Calculated properties

C<sub>10</sub>H<sub>16</sub>N<sub>2</sub>Se<sub>2</sub> (P-1), P = 1 GPa / BEEF-vdW / electron effective mass 2.29 m₀
TlGeSbBr<sub>6</sub> (P312) / PBEsol (remark: doubtful) / electron effective mass 0.48 m₀
Pb<sub>3</sub>CdTe<sub>4</sub> (R-3m) / HSE06 / electron effective mass 0.14 m₀
Cs<sub>4</sub>Ag<sub>2</sub>AsSb (Amm2) / HSE06 / electron effective mass 0.33 m₀
wurtzite InP (P63mc) / vdW-DF-cx / electron effective mass 0.04 m₀; vs experiment: InP (P63mc): electron mass 0.078 m_e (nanostructure, along c, magneto-photoluminescence up to 29 T)
H<sub>3</sub>PS<sub>4</sub> (Cm) / TASK (remark: doubtful) / electron effective mass 2.44 m₀
ordered Cd<sub>0.75</sub>Hg<sub>0.25</sub>S (Amm2), +1.5% (010) biaxial strain, out-of-plane dimension fixed / PBEsol / electron effective mass 0.09 m₀
C<sub>18</sub>H<sub>16</sub>N<sub>2</sub>O<sub>4</sub> (P-1), biaxially strained by -1% in the (100) plane / rVV10 (remark: doubtful) / electron effective mass 3.01 m₀
Rb<sub>2</sub>SrSn<sub>2</sub>S<sub>4</sub> (C2/m), biaxially strained by +2% in the (001) plane / r²SCAN / electron effective mass 0.44 m₀
Sr<sub>2</sub>MgSe<sub>3</sub> (P-3m1), at the lattice parameters of Sr<sub>2</sub>MgS<sub>3</sub> / PBEsol / electron effective mass 0.34 m₀
Mg3TeSe2 (Immm), +2% biaxial strain in the (010) plane / GLLB-SC / electron effective mass 0.31 m₀
RaSnCl<sub>6</sub> (R-3) / MS1 / electron effective mass 0.66 m₀